We ran GGA-PBEsol on rocksalt HfC [Fm$\bar{3}$m] and found that its density of states within about 0.4 eV of the Fermi energy is 0.151 states/eV per atom, its orientationally averaged unscreened plasma frequency is 3.556 eV and its directionally averaged resistivity–mean free path product is 26.94 10⁻¹⁶ Ω m².

When Ag [Fm-3m] is calculated with r²SCAN, the density of states within about 0.4 eV of the Fermi energy is 0.273 states/eV per atom.

We ran DFT-LDA on OsAl [Pm$\bar{3}$m] and found that its density of states within about 0.4 eV of the Fermi energy is 0.624 states/eV per atom.

When Mg$_2$AgAuSb$_2$ [P$\bar{4}$m2] is calculated with optB88-vdW, the density of states within about 0.4 eV of the Fermi energy is 0.155 states/eV per atom.

We ran GGA-PBEsol on D022 TaAl$_3$ and found that its density of states within about 0.4 eV of the Fermi energy is 0.188 states/eV per atom, its Hill shear modulus is 109.6 GPa, its Young's modulus (Voigt–Reuss–Hill average) is 260.4 GPa, its elastic modulus C$_{11}$ is 260.2 GPa, its elastic modulus C$_{12}$ is 102.5 GPa and its elastic modulus C$_{13}$ is 59.44 GPa.

We ran GGA-PBEsol on ZrTa$_3$C$_4$ [Pm$\bar{3}$m] and found that its density of states within about 0.4 eV of the Fermi energy is 0.299 states/eV per atom, its Hill shear modulus is 225.6 GPa, its Young's modulus (Voigt–Reuss–Hill average) is 547.2 GPa, its max. Γ phonon freq. (computed cell) is 664.7 cm⁻¹, its ΔH$_{mix}$ relative to ZrC (Fm$\bar{3}$m) and TaC (Fm$\bar{3}$m) is -7.368 meV/atom and its Poisson's ratio (Voigt–Reuss–Hill average) is 0.213.

When AgAu [P4/mmm] is calculated with SCAN, the density of states within about 0.4 eV of the Fermi energy is 0.248 states/eV per atom.

When cubic NiAs$_2$ is calculated with r2SCAN+rVV10, the density of states within about 0.4 eV of the Fermi energy is 0.229 states/eV per atom.

When BaSr [Pm$\bar{3}$m] is calculated with GGA-PBEsol, the density of states within about 0.4 eV of the Fermi energy is 1.449 states/eV per atom, the Hill shear modulus is 6.13 GPa, the Young's modulus (Voigt–Reuss–Hill average) is 15.41 GPa, the max. Γ phonon freq. (computed cell) is 93.39 cm⁻¹, the enthalpy of mixing ΔH$_{mix}$ with respect to pure Im$\bar{3}$m barium and Im$\bar{3}$m strontium is 1.736 meV/atom and the Poisson's ratio (Voigt–Reuss–Hill average) is 0.257.

When KNa [Pm$\bar{3}$m] is calculated with r²SCAN, the density of states within about 0.4 eV of the Fermi energy is 0.559 states/eV per atom.

We ran DFT-LDA on CsCl-type ScAg and found that its density of states within about 0.4 eV of the Fermi energy is 1.027 states/eV per atom.

We ran GGA-PBEsol on CsCl-type ScRu and found that its density of states within about 0.4 eV of the Fermi energy is 0.845 states/eV per atom, its Hill shear modulus is 58.07 GPa, its Young's modulus (Voigt–Reuss–Hill average) is 155.0 GPa, its elastic modulus C$_{11}$ is 261.0 GPa, its elastic modulus C$_{12}$ is 104.4 GPa and its elastic modulus C$_{44}$ is 47.47 GPa. Experimentally, it has a Young's modulus of 155 GPa (B2).

When La$_2$Bi [I4/mmm] is calculated with r²SCAN, the density of states within about 0.4 eV of the Fermi energy is 1.117 states/eV per atom.

When Y$_2$MgB$_6$ [R$\bar{3}$m] is calculated with DFT-LDA, the density of states within about 0.4 eV of the Fermi energy is 0.316 states/eV per atom.

We ran GGA-PBEsol on Rh and found that its density of states within about 0.4 eV of the Fermi energy is 1.337 states/eV per atom, its Hill shear modulus is 174.7 GPa, its Young's modulus (Voigt–Reuss–Hill average) is 438.0 GPa, its elastic modulus C$_{11}$ is 471.1 GPa, its elastic modulus C$_{12}$ is 208.6 GPa and its elastic modulus C$_{44}$ is 211.6 GPa. Experiment gives Rh (Fm-3m) a shear modulus of 147 GPa (fcc, 298 K, annealed), a Young's modulus of 386 GPa (fcc), a C11 of 412.6 GPa (single crystal, 300 K), a C12 of 193.5 GPa (single crystal, 300 K) and a C44 of 184 GPa (fcc, 300 K).

We ran rSCAN on Nb$_7$Au [Im$\bar{3}$m] and found that its density of states within about 0.4 eV of the Fermi energy is 0.842 states/eV per atom.

When MoW$_3$ [Fm$\bar{3}$m] is calculated with WC, the density of states within about 0.4 eV of the Fermi energy is 0.532 states/eV per atom.

We ran GGA-PBE on Fe$_3$Ag [Pm$\bar{3}$m] and found that its density of states within about 0.4 eV of the Fermi energy is 0.969 states/eV per atom, its spin polarization near E$_F$ is -50.70 % and its highest spin moment of any atom is 2.542 μ_B.

When Y$_3$MgTl$_2$ [P$\bar{3}$m1] is calculated with GGA-PBEsol, the density of states within about 0.4 eV of the Fermi energy is 0.657 states/eV per atom, the Hill shear modulus is 29.48 GPa, the Young's modulus (Voigt–Reuss–Hill average) is 76.05 GPa, the max. Γ phonon freq. (computed cell) is 238.8 cm⁻¹, the ΔH$_{mix}$ relative to YTl (Pm$\bar{3}$m) and YMg (Pm$\bar{3}$m) is -52.09 meV/atom and the Poisson's ratio (Voigt–Reuss–Hill average) is 0.290.

When L10 PdPt is calculated with GGA-PBE (remark: doubtful: the average over energy may be far from the value at the Fermi level itself, and can even change the other way), the density of states within about 0.4 eV of the Fermi energy is 1.556 states/eV per atom.

We ran DFT-LDA on CaCd [R-3m] and found that its density of states within about 0.4 eV of the Fermi energy is 0.628 states/eV per atom.

When B2 MgAg [Pm$\bar{3}$m] is calculated with BLYP, the density of states within about 0.4 eV of the Fermi energy is 0.293 states/eV per atom.

We ran DFT-LDA on Na [P63/mmc] and found that its density of states within about 0.4 eV of the Fermi energy is 0.439 states/eV per atom, its Hill shear modulus is 3.33 GPa, its Young's modulus (Voigt–Reuss–Hill average) is 8.89 GPa, its energy relative to bcc is -0.52 meV/atom, its Poisson's ratio (Voigt–Reuss–Hill average) is 0.337 and its longitudinal acoustic velocity (polycrystalline average) is 3.439 km s⁻¹. Measurements on Na (Im-3m) find a shear modulus of 1.7 GPa (295 K, acoustic). Measurements on Na (bcc, Im-3m) find a Young's modulus of 6.8 GPa (298 K) and a Poisson's ratio of 0.342. Measurements on Na (cubic, Im-3m) find a longitudinal speed of sound of 3.181 km/s (0 K).

We ran SCAN on TaTi$_3$C$_4$ [Pm$\bar{3}$m] and found that its density of states within about 0.4 eV of the Fermi energy is 0.214 states/eV per atom.

We ran DFT-LDA on Sc$_2$AgRh [P4/mmm] and found that its density of states within about 0.4 eV of the Fermi energy is 0.698 states/eV per atom and its ΔH$_{mix}$ relative to ScRh (Pm$\bar{3}$m) and ScAg (Pm$\bar{3}$m) is 52.79 meV/atom.

We ran optB88-vdW on Ta [Im-3m] and found that its density of states within about 0.4 eV of the Fermi energy is 1.287 states/eV per atom.

When K [Im$\bar{3}$m] is calculated with SCAN, the density of states within about 0.4 eV of the Fermi energy is 0.730 states/eV per atom.

We ran DFT-LDA on ZrNb$_3$C$_4$ [Pm$\bar{3}$m] and found that its density of states within about 0.4 eV of the Fermi energy is 0.328 states/eV per atom.

We ran r²SCAN on Sc$_4$Se$_3$N [Pm$\bar{3}$m] and found that its density of states within about 0.4 eV of the Fermi energy is 0.425 states/eV per atom.

When body-centered cubic Sr is calculated with GGA-PBEsol, the density of states within about 0.4 eV of the Fermi energy is 1.279 states/eV per atom, the Hill shear modulus is 7.19 GPa, the Young's modulus (Voigt–Reuss–Hill average) is 18.21 GPa, the elastic modulus C$_{11}$ is 15.58 GPa, the elastic modulus C$_{12}$ is 11.68 GPa and the elastic modulus C$_{44}$ is 15.82 GPa. As measured, Sr (fcc, Fm-3m) has a shear modulus of 6.08 GPa (298 K, annealed). As measured, Sr (α (A1), Fm-3m) has a Young's modulus of 15.7 GPa (298 K).

We ran WC on B2 NiAl and found that its density of states within about 0.4 eV of the Fermi energy is 0.443 states/eV per atom.

We ran GGA-PBEsol on HfNbC$_2$ [P4/mmm] (remark: doubtful) and found that its density of states within about 0.4 eV of the Fermi energy is 0.296 states/eV per atom and its ΔH$_{mix}$ relative to HfC (Fm$\bar{3}$m) and NbC (Fm$\bar{3}$m) is 2.788 meV/atom.